[MS2] α-MnMoO4 in C2/m: V/N = 14.1 Å³ per atom; vs observed: volume = 14.23 Å³/atom (diffraction)
[B3LYP] hexagonal Zr5Ge3 (zirconium germanide) in P6_3/mcm, No. 193: V/N = 20.3 Å³ per atom
[HSE06] calciotantite (CaTa4O11): V/N = 12.8 Å³ per atom; vs observed: volume = 12.81 Å³/atom (diffraction)
[HSE06] rhombohedral intermetallic Li3Al2 in R-3m, No. 166: V/N = 16.0 Å³ per atom
[HSE06+D3] beta-YF3: V/N = 11.8 Å³ per atom; vs observed: volume = 11.96 Å³/atom (diffraction)
[LAK] sulvanite (Cu3VS4): V/N = 20.4 Å³ per atom; vs observed: volume = 19.59 Å³/atom (diffraction)
[BLYP] orthorhombic intermetallic CePt in Cmcm, No. 63: V/N = 25.6 Å³ per atom; vs observed: volume = 23.78 Å³/atom (diffraction)
[HSE06] chalcopyrite AgGaSe2 in I-42d: V/N = 25.2 Å³ per atom; vs observed: volume = 24.42 Å³/atom (diffraction)
[r2SCANh] α-K2Hg3Sn2S8: V/N = 28.2 Å³ per atom; vs observed: volume = 27.20 Å³/atom (293 K, diffraction)
[r2SCAN+U] Na7Co2O6 in C2/c: V/N = 14.2 Å³ per atom; vs observed: volume = 14.47 Å³/atom (diffraction)
[PET-OMat (a learned potential that was trained on PBE), at its own relaxed structure and not DFT's] Heusler Co2FeGe in Fm-3m: V/N = 11.8 Å³ per atom
[optB88-vdW] Cs2Sb in Pnma: V/N = 47.5 Å³ per atom; vs observed: volume = 46.27 Å³/atom (diffraction)
[r2SCAN] Na2Te in Fm-3m: V/N = 32.0 Å³ per atom; vs observed: volume = 32.60 Å³/atom (diffraction)
[BLYP] monoclinic PbCu2O2 (lead copper oxide) in C2/c, No. 15: V/N = 17.2 Å³ per atom; vs observed: volume = 15.08 Å³/atom (diffraction)
[revTPSS] orthorhombic Sr4V2O4(Se2O5)(SeO3)4 in Fdd2, No. 43: V/N = 15.4 Å³ per atom; vs observed: volume = 14.90 Å³/atom (296 K, diffraction)
[vdW-DF3-opt2] fayalite (Fe2SiO4): V/N = 10.6 Å³ per atom; vs observed: volume = 10.97 Å³/atom (293 K, diffraction)